When Li2ZnSnS4 (Pc) is calculated with DD-RSH-CAM, the calculated E_g (DD-RSH-CAM) is 4.23 eV. In the lab, it shows a band gap of 2.87 eV (powder, diffuse reflectance). When GaCd2CuSe4 (Pmn21, no. 31) is calculated with r2SCAN meta-GGA, the electronic part of the relative permittivity at the r²SCAN level is 7.89. We ran r2SCAN meta-GGA on TiScP (P4/nmm, no. 129) and found that its D_calc is 4.12 g/cc, its signed distance to the hull of all other phases (positive above) is -40 meV/atom, its cohesive energy E_c is 5.28 eV per atom and its electronic DOS g(E_F) is 0.65 per eV per atom. When SrV2O5 (Pmmn) is calculated with HSE06 hybrid DFT, the calculated bandgap energy is 3.22 eV.